Simulation summary

Task: estimate the DSH result for Al4As3Sb (No. 25) (at 3 GPa).
Answer: theoretical smallest direct gap 1.520 eV

Q: What does DFT (PBEsol) give for Na2BiInSe4 (P2/m)?
A: The transverse speed of sound in a polycrystal is 2.013 km/s and the elastic Debye temperature is 227.2 K.

Task: estimate the DFT (r2SCAN) result for TiO2(B) (No. 12) (+0.75% shear strain between [001] and [010]).
Answer: static dielectric constant 29.9
Experiment gives unstrained TiO2 (phase not stated) a static permittivity of 85 (ceramic, 298 K).

Task: estimate the hybrid DFT (HSE06) result for Ti3RuAl2 (No. 123) (remark: without LO-TO splitting).
Answer: highest zone-center phonon 313 cm-1

Q: What does DFT (r2SCAN) give for YRu2P2 (No. 139)?
A: The formation energy is -1.14 eV/atom.

Task: estimate the vdW-DF-cx result for Rh2CuGa (Fm-3m).
Answer: theoretical band gap 0.00 eV

Q: What does r2SCAN+SOC give for NbMoSi (No. 69)?
A: The theoretical band gap is 0.00 eV.

Task: estimate the DFT (r2SCAN) result for B3As2Sb (No. 119) (+4.5% shear strain between [001] and [110]) (remark: without LO-TO splitting).
Answer: highest zone-center phonon 702 cm-1

Task: estimate the GFN1-xTB (tight binding) result for Pb3MgSe2Te2 (No. 160).
Answer: volume 26.2 Å³/atom

Q: What does DFT (r2SCAN) give for Na4BaP2 (No. 166)?
A: The hole mass (harmonic mean over directions) is 0.789 m_e.

Task: estimate the hybrid DFT (HSE06) result for rock-salt NaF (No. 225) (-3% biaxial strain in the (111) plane).
Answer: theoretical band gap 8.80 eV
Experimentally, unstrained NaF (Fm-3m) has a band gap of 11.5 eV (approximate).

Q: What does optB86b-vdW give for NbMo2CN2 (No. 38) (remark: doubtful: it includes the strain energy of another functional's geometry)?
A: The formation energy is -0.77 eV/atom.

Q: What does r2SCAN+D3(BJ) give for Bi2Se2Te (No. 12)?
A: The volume is 30.9 Å³/atom.
In experiments on Bi2Se2Te (R-3m), the volume is 29.43 Å³/atom (diffraction).

Task: estimate the hybrid DFT (HSE06) result for B2PN (No. 122).
Answer: theoretical band gap 3.35 eV

Q: What does DD-RSH-CAM+SOC give for arsenopyrite-type RuSbTe (No. 14)?
A: The theoretical band gap is 1.36 eV.
When RuSbTe (P21/c) is measured, the band gap is 0.5 eV (thermal gap, from data above 500 K, resistivity vs temperature).

Q: What does hybrid DFT (HSE06) give for Hf3SSeTe4 (No. 156)?
A: The density of states within about 0.2 eV of the Fermi level is 0.104 states/eV per atom.

Task: estimate the hybrid DFT (HSE06) result for BaSr2Pb3SeS5 (No. 8).
Answer: density 5.677 g/cm³, mean distance to the nearest neighbour 2.965 Å, lattice constant a 7.495 Å, lattice constant b 12.98 Å, lattice constant c 7.488 Å and β of the conventional cell 109.6 °

Q: What does DFT (PBEsol) give for Cs3Li3Bi2 (No. 166)?
A: The shear modulus (Hill average) is 4.75 GPa, the Young's modulus (Hill average) is 12.60 GPa, the elastic constant C11 is 20.88 GPa, the elastic constant C12 is 7.91 GPa and the elastic constant C13 is 8.07 GPa.

Task: estimate the DFT (PBEsol) result for MnPt (No. 51) (remark: not the ground state).
Answer: formation energy -0.21 eV/atom

Q: What does MACE-MPA-0 (machine-learned potential) give for PdAlO2 (No. 166)?
A: The volume is 10.7 Å³/atom.

Task: estimate the DFT (r2SCAN) result for Ge3Si (No. 156) (+1% biaxial strain in the (0001) plane).
Answer: volume 22.4 Å³/atom

Q: What does hybrid DFT (HSE06) give for Ba2NiSeO6 (No. 225) (remark: not the ground state)?
A: The volume is 12.5 Å³/atom.

Q: What does PBEsol+DMFT give for Pb2Fe2OS2F2 (No. 139) (-2% biaxial strain in the (001) plane)?
A: The largest lasting moment of a d shell in the paramagnet is 3.755 μB and the largest instantaneous moment of a d shell is 3.792 μB.

Q: What does DFT (r2SCAN) give for HgGaAsS (R3m)?
A: The lowest optical phonon at the zone centre (negative if imaginary) is 32.39 cm⁻¹, the mean lattice thermal conductivity at 300 K is 3.297 W/(m K), the lattice thermal conductivity across the c axis at 300 K is 3.849 W/(m K) and the mean lattice thermal conductivity at 300 K with a single isotope of each element is 3.324 W/(m K).